{"formula": "VNi", "sg": "P4/mmm", "case": "(110) face, t_film = 10.6 Å", "xc": "DFT-r2SCAN", "calculated bandgap energy [eV]": 0.00}
{"formula": "Bi3Sb3S4Te5", "sg": "P1", "xc": "SCAN", "calculated bandgap energy [eV]": 0.63}
{"formula": "Hf2TiTe6", "sg": "C2/m", "case": "atomically thin sheet, 1 ML", "xc": "DFT-r2SCAN", "calculated bandgap energy [eV]": 0.00}
{"formula": "Au5Cu3", "sg": "P4/mmm", "case": "(110) face, t_film = 8.0 Å", "xc": "DFT-r2SCAN", "calculated bandgap energy [eV]": 0.00}
{"formula": "Pb4SnSTe4", "sg": "Cm", "case": "(010) face, t_film = 4.6 Å", "xc": "HSE03", "calculated bandgap energy [eV]": 1.48}
{"formula": "HfTaSe", "sg": "P4/nmm", "case": "sheet, 2 layers", "xc": "HSE06+D3(BJ)", "calculated bandgap energy [eV]": 0.00}
{"formula": "Ti2Co3Ge", "sg": "P63/mmc", "case": "(10-10) surface, 12.5 Å film", "xc": "HISS", "calculated bandgap energy [eV]": 0.00}
{"formula": "Rh3CuGa4", "sg": "I4/mmm", "case": "(100) face, t_film = 10.1 Å", "xc": "DFT-HSE06", "calculated bandgap energy [eV]": 0.00}
{"formula": "Zr2Pt2Ga", "sg": "C2/c", "case": "(100) face, t_film = 4.4 Å", "xc": "DFT-PBEsol", "calculated bandgap energy [eV]": 0.00}
{"formula": "silver", "xc": "BLYP", "calculated bandgap energy [eV]": 0.00, "experimental value": "band gap 0 eV (a metal, no gap)"}
{"formula": "Sn4GeTe5", "sg": "I4", "case": "(100) face, t_film = 14.7 Å", "xc": "HSE12", "calculated bandgap energy [eV]": 0.98}
{"formula": "In3P2As", "sg": "I-4m2", "xc": "GW (G₀W₀@r²SCAN)", "calculated bandgap energy [eV]": 0.93}
{"formula": "Y2LuScO6", "sg": "P21/c", "xc": "DFT-HSE06", "calculated bandgap energy [eV]": 6.00}
{"formula": "AuAg4Sn", "sg": "Amm2", "case": "(110) face, t_film = 7.7 Å", "xc": "DFT-HSE06", "calculated bandgap energy [eV]": 0.00}
{"formula": "HgAl2Ga2Sb4Te", "sg": "Pm", "xc": "ωB97X", "calculated bandgap energy [eV]": 4.86}
{"formula": "YPd2Si", "sg": "P63/mmc", "case": "(10-10) face, t_film = 3.7 Å", "xc": "DFT-HSE06", "calculated bandgap energy [eV]": 0.00}
{"formula": "Sn3PbO8", "sg": "Pm", "xc": "DFT-HSE06", "calculated bandgap energy [eV]": 1.84}
{"formula": "TaW7", "sg": "P-4m2", "xc": "SG4", "calculated bandgap energy [eV]": 0.00}
{"formula": "YCu2Ga2", "sg": "P4/nmm", "case": "(100) face, t_film = 4.0 Å", "xc": "DFT-r2SCAN", "calculated bandgap energy [eV]": 0.00}
{"formula": "Sc6Zn2CS", "sg": "C2/m", "xc": "DFT-PBEsol", "calculated bandgap energy [eV]": 0.00}
{"formula": "In2HfO5", "case": "(001)-oriented film, around 11 Å in thickness, indices relative to the ordered structure's axes", "xc": "DFT-HSE06", "calculated bandgap energy [eV]": 3.60}
{"formula": "ScPt3Al2", "sg": "P63/mmc", "xc": "HSE12s", "calculated bandgap energy [eV]": 0.00}
{"formula": "LaSeCl", "sg": "Pnma", "xc": "DFT-HSE06", "calculated bandgap energy [eV]": 2.10}
{"formula": "InGaAl4Sb6", "sg": "Cm", "xc": "M06", "calculated bandgap energy [eV]": 1.65}
{"formula": "La3FeC3", "sg": "Cmcm", "case": "(001) face, t_film = 5.4 Å", "xc": "PBEsol+DMFT", "calculated bandgap energy [eV]": 0.00}
{"formula": "Rb2InBiI6", "sg": "Fm-3m", "xc": "DFT-r2SCAN", "calculated bandgap energy [eV]": 0.47}
{"formula": "ZrW2MoN2", "sg": "P4mm", "case": "(110) face, t_film = 8.5 Å", "xc": "DFT-r2SCAN", "calculated bandgap energy [eV]": 0.00}
{"formula": "CoPt4", "sg": "I4/m", "case": "(110) face, t_film = 8.6 Å", "xc": "DFT-PBEsol", "calculated bandgap energy [eV]": 0.00}
{"formula": "Cu3Al2", "sg": "R-3m", "case": "(10-11) surface, 4.7 Å film", "xc": "DFT-r2SCAN", "calculated bandgap energy [eV]": 0.00, "experimental value": "bulk Cu3Al2 (δ): band gap 0 eV (metallic, no gap)"}
{"formula": "Ga2TeSe", "sg": "C2/m", "case": "atomically thin sheet, number of layers: 2", "xc": "rVV10", "calculated bandgap energy [eV]": 0.81, "experimental value": "GaTe0.5Se0.5 (alloy, monoclinic, C2/m): band gap 1.8 eV (nanostructure, photoluminescence)"}
{"formula": "LiFeAl2O6", "sg": "C2/m", "case": "(010) surface, 4.2 Å film", "xc": "HISS", "remark": "not the ground state", "calculated bandgap energy [eV]": 2.52}
{"formula": "calcium magnesium oxide", "case": "(010)-oriented film, thickness ≈ 9 Å, Cu substituted for the outermost Mg", "xc": "DFT-HSE06", "calculated bandgap energy [eV]": 3.09}